Computed values

Experiment gives C3H6N8 (P-1) a volume of 8.57 Å³/atom (150 K, diffraction). When C3H6N8 [P-1] is calculated with PET-OMat-S+D3(BJ) (machine-learned potential), the volume is 9 Å³ per atom.